Simulation summary

Task: estimate the HSE result for tetragonal TiRuPtAl (P4mm).
Answer: theoretical energy band gap 0.00 eV

Task: estimate the HISS result for a (100)-oriented surface of tetragonal Na2LiPSe4 (I-4) (t_film = 14.2 Å).
Answer: theoretical energy band gap 2.92 eV

Q: What does HSE give for a (100)-oriented surface of monoclinic CoTi2S4 (C2/m) (t_film = 5.5 Å)?
A: The theoretical energy band gap is 0.00 eV.

Q: What does DFT-LDA give for cubic CoPSe (P2_13)?
A: The theoretical energy band gap is 0.84 eV.

Q: What does HISS give for a (001)-oriented surface of orthorhombic Ti2BN (Cmcm) (t_film = 7.5 Å)?
A: The theoretical energy band gap is 0.00 eV.

Task: estimate the HSE result for a slab model of the (100) surface of ScZr2Co (≈9-Å-thick layer with the outermost Co substituted by Ni, indices in the ordered crystal's lattice basis).
Answer: theoretical energy band gap 0.00 eV

Task: estimate the MGGAC result for orthorhombic Ba2PbF6 (Immm).
Answer: theoretical energy band gap 5.26 eV

Q: What does M06-SX give for tetragonal ScAlV2O8 (I-4m2)?
A: The theoretical energy band gap is 4.81 eV.

Q: What does r²SCAN give for the (110) surface of NiVO4 (C2/c) (4.5 Å film)?
A: The theoretical energy band gap is 0.38 eV.

Task: estimate the HSE result for the (001) surface of CaMg4Pd2 (P42/mnm) (4.4 Å film).
Answer: theoretical energy band gap 0.00 eV

Task: estimate the DD-r2SCANH result for triclinic AuN2Te (P-1).
Answer: theoretical energy band gap 1.71 eV

Q: What does GGA-PBEsol give for cubic SrZrF6 (Fm-3m)?
A: The theoretical energy band gap is 7.08 eV.

In the lab, bulk ScPdSi (Pnma) shows a band gap of 0 eV (a metal, no gap).
Task: estimate the r²SCAN result for a (11-20)-oriented surface of hexagonal ScPdSi (P-6m2) (t_film = 8.4 Å).
Answer: theoretical energy band gap 0.00 eV

Q: What does r2SCAN+D4 give for a (010)-oriented surface of monoclinic K2HgCl4 (C2/m) (t_film = 10.4 Å)?
A: The theoretical energy band gap is 3.20 eV.

Task: estimate the GGA-PBEsol result for a (001)-oriented surface of orthorhombic RuNiAl (Cmcm) (t_film = 3.8 Å).
Answer: theoretical energy band gap 0.00 eV

Task: estimate the HSE result for the (100) surface of RbK2PtO4 (I-4m2) (9.5 Å film).
Answer: theoretical energy band gap 0.00 eV

Q: What does DFT-LDA give for orthorhombic Ir2Co4Pt (Imm2)?
A: The theoretical energy band gap is 0.00 eV.

Task: estimate the SCAN+rVV10 result for W3ZrS6Te2 (Imm2).
Answer: theoretical energy band gap 0.00 eV

In experiments on CoAsS (Pca21), the band gap is 0.75 eV (cobaltite, 298 K).
Task: estimate the r2SCAN+rVV10 result for orthorhombic CoAsS (Pca2_1).
Answer: theoretical energy band gap 1.11 eV

Task: estimate the DD-r2SCANH result for orthorhombic CsK2CdF5 (Immm).
Answer: theoretical energy band gap 9.56 eV

Task: estimate the HSE result for monoclinic Sn2Zr3Se8 (C2/m).
Answer: theoretical energy band gap 1.14 eV

Task: estimate the HSE12s result for a (100)-oriented surface of tetragonal Co2NiCu (I-4m2) (t_film = 7.0 Å).
Answer: theoretical energy band gap 0.00 eV

Task: estimate the HSEsol result for ScAg8Zn2 (C2/m).
Answer: theoretical energy band gap 0.00 eV

Experimentally, bulk Nb3B4 (Immm) has a band gap of 0 eV (metallic, no gap).
Q: What does HSE give for a (100)-oriented surface of orthorhombic Nb3B4 (Immm) (t_film = 4.7 Å)?
A: The theoretical energy band gap is 0.00 eV.